DFT results

* CoCu2Sn2 [P3m1], at 16 GPa: r²SCAN lowest optical phonon frequency at Γ (imaginary shown as negative) 117.1 1/cm
* wolframite-type nickel tungsten oxide, -0.75% biaxial strain in the (010) plane: PBEsol (remark: not the ground state) lowest optical phonon frequency at Γ (imaginary shown as negative) 99.18 1/cm
* AgSO4 [P-1], -3% biaxial strain in the (010) plane: PET-OMAD-S (machine-learned potential) lowest optical phonon frequency at Γ (imaginary shown as negative) 67.31 1/cm
* Y2GaSi2 [P4/mbm]: PET-OMat-S (machine-learned potential) C44 69.87 GPa, ν_VRH 0.273, longitudinal acoustic velocity (polycrystalline average) 5.345 km/s, isotropic aggregate V_S 2.986 km/s, Debye temperature (elastic) 361.3 K
* barium bismuth oxide [R3]: PBEsol (remark: without LO-TO splitting) top zone-centre optical mode 536 1/cm; vs measured: BaBiO3 (monoclinic distorted perovskite, C2/m): highest zone-centre phonon = 570 cm⁻¹ (Raman scattering)
* Nb2V3Al [R-3m]: HSE06 E_form -0.18 eV/atom
* In4BSb5 [Imm2]: PET-OMAD-S (machine-learned potential) Debye temperature (elastic) 202.7 K
* PbTiO3 [C2/m], on the lattice of PbHfO3: HSE06 nearest-neighbor distance averaged over all atoms 1.980 angstrom, avg. NN distance at the Ti site (6 neighbors) 2.036 angstrom
* K5CuSbAs [R3m]: r²SCAN (remark: doubtful) reciprocal of the direction-averaged inverse hole effective mass 1.253 m_e
* SrZrO3 [Pnma], +1% biaxial strain in the (001) plane: r2SCAN+D3(BJ)-ATM+SOC energy relative to the unstrained structure 2.428 meV/atom, direction-averaged in-plane stress σ_ip (positive for tension) 2.791 GPa
* Ba2LaSbO6 [Fm-3m], on the lattice of Ba2HoSbO6: r²SCAN (remark: without LO-TO splitting) top zone-centre optical mode 851 1/cm
* ordered MgS0.8Te0.2 [I-4m2], +0.75% biaxial strain in the (001) plane: SevenNet-0 (machine-learned potential) energy relative to the unstrained structure 0.445 meV/atom, direction-averaged in-plane stress σ_ip (positive for tension) 0.374 GPa
* RhAl7 [P4/mmm]: PET-OMAD-S (machine-learned potential) E_form -0.23 eV/atom
* ZrTi2CuIn2 [I4/mmm]: PET-OMat-S (machine-learned potential) C44 54.92 GPa, ν_VRH 0.325, longitudinal acoustic velocity (polycrystalline average) 4.551 km/s, isotropic aggregate V_S 2.319 km/s, Debye temperature (elastic) 291.8 K
* Ca2Pt2Cd [C2/m]: r²SCAN calculated band gap 0.00 eV
* Al3As2Sb [I-4m2], -4.5% biaxial strain in the (001) plane: PET-OMat-S (machine-learned potential) V/N 24.4 Å3/atom
* Sc2YN3 [P2_1/m]: PBEsol E_form -1.98 eV/atom
* AgInS2 [Pmn21]: LAK (remark: doubtful: it includes the strain energy of another functional's geometry) E_form -0.63 eV/atom
* SnSTe [C2/m], +0.8% biaxial strain in the (100) plane: r²SCAN density of electronic states g(E) within roughly 0.2 eV on either side of the Fermi level 0.153 states/eV per atom
* ErPtBi [F-43m], +2% biaxial strain in the (001) plane: HSE06 density of electronic states g(E) within roughly 0.2 eV on either side of the Fermi level 0.024 states/eV per atom, spin polarization near the Fermi level -3.06 %, largest atomic spin magnetic moment 2.985 μB
* Sn3S4Se2 [C2/m], -1.5% uniaxial strain along [010]: r2SCAN+rVV10 calculated lowest direct band-gap energy E_dir 1.368 eV
* InGa5P3As3 [P3m1]: HLE16 calculated band gap 0.67 eV
* KLuSe2 [P-3m1]: PBEsol ε(0) 12.8
* WTiS2Se2 [P-6m2]: r2SCAN+D3(BJ) V/N 19.8 Å3/atom
* ordered In0.4Al0.6P0.2As0.8 [I-4m2]: PBEsol compression modulus 68 GPa
* Si3GeSn2 [I-4m2], +2% biaxial strain in the (001) plane: GFN1-xTB (tight binding) energy relative to the unstrained structure 5.148 meV/atom, direction-averaged in-plane stress σ_ip (positive for tension) 1.567 GPa
* ordered Cd0.5Hg0.5S0.5Se0.5 [P3m1]: PET-OMat-S (machine-learned potential) compression modulus 46 GPa
* ordered Co2NiAl0.5In2.5 [I4/mmm]: PBEsol density of electronic states g(E) within roughly 0.4 eV on either side of the Fermi level 0.677 states/eV per atom
* Al4NAs3 [Amm2], +1% biaxial strain in the (010) plane: GFN1-xTB (tight binding) (remark: doubtful: it relaxed to a cell whose proportions differ from the given one's by over 8%) V/N 18.5 Å3/atom
* BaFe2O6 [P-31m]: HSE06 (remark: not the ground state; doubtful) electron band mass 2.26 m_e
* ordered Cd0.5Hg0.5S0.25Te0.75 [P3m1]: HSE06 calculated lowest direct band-gap energy E_dir 0.239 eV
* BeCdGeS4 [I-4]: MACE-MPA-0+D3(BJ) (machine-learned potential) compression modulus 52 GPa